HSE06+D3 run on hP12-tungsten diboride in P6₃/mmc finished: bulk modulus B0 = 367 GPa [lab value: bulk modulus = 349 GPa (powder, ultrasonic)]
r2SCAN0 run on T′-Nd2CuO4 in I4/mmm finished: E_form = -2.93 eV per atom
r2SCAN+rVV10 run on bismuth orthosilicate in I4̄3d finished: lattice parameter a = 10.243 Å [lab value: a = 10.3 Å (diffraction)]
PBE+U run on h-yttrium manganite in P6₃cm finished: E_form = -2.97 eV per atom
r2SCAN run on ureyite (NaCrSi₂O₆) finished: calculated min. direct gap = 2.97 eV
vdW-DF-cx run on antifluorite Na2S in Fm-3m finished: isotropic shear modulus = 17.7 GPa, isotropic Young's modulus = 43.8 GPa, Poisson's ratio (polycrystalline average) = 0.238, second-order elastic constant C11 = 52.8 GPa, second-order elastic constant C12 = 15.3 GPa, second-order elastic constant C13 = 15.3 GPa [lab value: C11 = 81.4 GPa (antifluorite), C12 = 33.4 GPa (antifluorite)]
revPBE+D3 run on delafossite cuprous chromite finished: frequency of the highest optical mode at Γ with LO–TO splitting = 723 cm⁻¹
r2SCAN run on Ni₂ZrAl in Fm3̄m finished: spin moment of nickel = 0.00 μB
r2SCAN+D3 run on beta-brass (CuZn) in Pm-3m finished: E_form = -0.11 eV per atom [lab value: formation enthalpy = -23 kJ/mol]
HSE06+D3 run on KCu₄AsS₄ in P2₁ finished: E_form = -0.47 eV per atom
revPBE+D3 run on L12 TaRh₃ finished: magnetic moment per atom = 0.00 μB per atom
RPBE run on cubic zinc sulfide finished: bulk modulus B0 = 62 GPa [lab value: bulk modulus = 78 GPa (cubic, 293 K, polycrystal average from single-crystal data)]